DFT results

SrCaZr2O6 (I-42m) / r²SCAN / a-axis lattice constant: 5.710 Å / unit-cell edge length c: 8.320 Å / density ρ: 4.973 g/cc / average distance from each atom to its closest neighbor: 2.179 Å
rutile (titanium dioxide), under biaxial strain of -3% in the (100) plane / GFN1-xTB (tight binding) / lowest optical phonon frequency at Γ (imaginary shown as negative): -99.15 1/cm
ZrHf3O8 (Cmmm, no. 65), P = 10 GPa / PBE0@PBE / theoretical lowest direct band-gap energy E_dir: 6.231 eV
zinc-blende gallium arsenide (F-43m, no. 216), under biaxial strain of -1% in the (110) plane / bond-order (force field) / cell volume per atom: 22.4 Å³ per atom [experiment: unstrained GaAs (F-43m): volume 22.59 Å³/atom (diffraction)]
Co3Ti3Ge2Si (P-6, no. 174), under biaxial strain of +1% in the (0001) plane / PET-MAD-S 1.6 (machine-learned potential) / strain energy: 1.831 meV atom⁻¹ / mean in-plane stress σ_∥ (positive = tensile): 2.232 GPa
CoPtGeSi (Pmc2_1, no. 26) / GGA-PBE / density ρ: 10.31 g/cc / average distance from each atom to its closest neighbor: 2.329 Å / a-axis lattice constant: 3.469 Å / b-axis lattice constant: 6.131 Å / unit-cell edge length c: 5.372 Å / average Co-site bond length (10 nearest neighbors): 2.554 Å
rock-salt lanthanum arsenide, under biaxial strain of -3.6% in the (001) plane / GGA-PBE (remark: without LO-TO splitting) / highest Γ-point phonon frequency: 160 1/cm
BC2N (Pmm2, no. 25), +3% uniaxial deformation along [010] / DFT-LDA / theoretical lowest direct band-gap energy E_dir: 1.537 eV
NiHgPd2O4 (C2/m, no. 12) / MACE-MPA-0 (machine-learned potential) / bulk modulus B_0: 81 GPa
Au3CsSe2 (P-3m1, no. 164) / r²SCAN (remark: without LO-TO splitting) / highest Γ-point phonon frequency: 239 1/cm
SnSiSSe3 (P3m1) / PBE+D3(BJ) / theoretical lowest direct band-gap energy E_dir: 0.980 eV
InS (indium monosulfide), isolated sheet, fixed InSe cell / GGA-PBEsol / theoretical lowest direct band-gap energy E_dir: 1.098 eV
Nb3TaC2N2 (Pmm2, no. 25), under biaxial strain of +1.5% in the (001) plane / r²SCAN / a-axis lattice constant: 2.906 Å / b-axis lattice constant: 6.108 Å / unit-cell edge length c: 5.146 Å / density ρ: 9.304 g/cc / average distance from each atom to its closest neighbor: 2.252 Å / minimum first-shell distance around Nb: 2.241 Å
PbPd2Mn9 (Imm2, no. 44) / GGA-PBE / cell volume per atom: 14.3 Å³ per atom
Pt2Mn3Mo3 (P-6m2, no. 187), +2.4% uniaxial deformation along [1-100] / LAK / density of states N(E) averaged over approximately E_F ± 0.2 eV: 0.831 states/eV per atom
Cd3SSeTe (Imm2) / r²SCAN / density ρ: 5.373 g/cc / average distance from each atom to its closest neighbor: 2.647 Å / a-axis lattice constant: 4.397 Å / b-axis lattice constant: 4.398 Å / unit-cell edge length c: 18.41 Å / average Cd-site bond length (4 nearest neighbors): 2.684 Å
Ta2TiN3 (P-6m2), at 4 GPa / r²SCAN / cell volume per atom: 10.4 Å³ per atom
GaInSe2 (P3m1, no. 156) / PBE+D3(BJ) / cell volume per atom: 26.9 Å³ per atom
CuF2 (copper(II) fluoride), isolated sheet / GGA-PBEsol / magnetization M: 0.33 μB/atom
LaAgOS (lanthanum silver oxysulfide) (I-4m2, no. 119), fixed ErAgOS cell / r²SCAN / theoretical lowest direct band-gap energy E_dir: 1.433 eV
GaGe (F-43m, no. 216) / GGA-PBEsol / theoretical VBM–CBM gap: 0.00 eV
BaSrTi2O6 (Fm-3m), at 20 GPa / r²SCAN / theoretical VBM–CBM gap: 2.42 eV [experiment: BaSrTi2O6 (alloy, Pm-3m): band gap 3.46 eV (film, optical absorption edge)]
Pb4SeTe3 (R-3m, no. 166) / DFT-LDA / cell volume per atom: 31.3 Å³ per atom
OsK2F5Br (I4mm, no. 107) / RPBE / E_form: -2.11 eV/atom
Cd2HgSTe2 (P3m1, no. 156) / HSE / theoretical lowest direct band-gap energy E_dir: 0.360 eV
MnCdTe2 (P-3m1, no. 164) / PET-OMat-S (machine-learned potential) / cell volume per atom: 26.8 Å³ per atom
W3ReSe8 (P-6m2) / PBE+D3(BJ) / density ρ: 9.612 g/cc / average distance from each atom to its closest neighbor: 2.531 Å / a-axis lattice constant: 3.276 Å / unit-cell edge length c: 25.46 Å / average Re-site bond length (6 nearest neighbors): 2.522 Å
NbRuO4 (Cmmm, no. 65), +1.6% uniaxial deformation along [100] / GGA-PBE / distance from oxygen to the furthest atom in its first coordination sphere: 2.043 Å / mean transverse normal strain: -0.329 %
ZnMgO2 (P3m1, no. 156), P = 10 GPa / GGA-PBE / ΔV/V_0: -6.849 %
Hg4SSeTe2 (P3m1, no. 156) / DFT-LDA (remark: doubtful: it includes the strain energy of another functional's geometry) / E_form: -0.16 eV/atom
Co3PtSi4 (Amm2, no. 38) / MACE-MPA-0 (machine-learned potential) / lowest optical phonon frequency at Γ (imaginary shown as negative): 92.87 1/cm
Tl9ScLu2 (P-3m1, no. 164) / GGA-PBE / cell volume per atom: 26.5 Å³ per atom